[TM] CdNi2Sr (R-3m): average volume per atom = 21 A^3/atom
[r2SCAN-L] ordered In0.5Al0.5As0.5Sb0.5 (Pmm2): average volume per atom = 29 A^3/atom
[PBEsol] C3Ge2Si (P3m1): average volume per atom = 11 A^3/atom
[OFR2] sinoite (disilicon dinitride oxide), -0.8% biaxial strain in the (100) plane: average volume per atom = 12 A^3/atom; vs experiment: unstrained Si2N2O (Cmc21): volume = 11.82 Å³/atom (diffraction)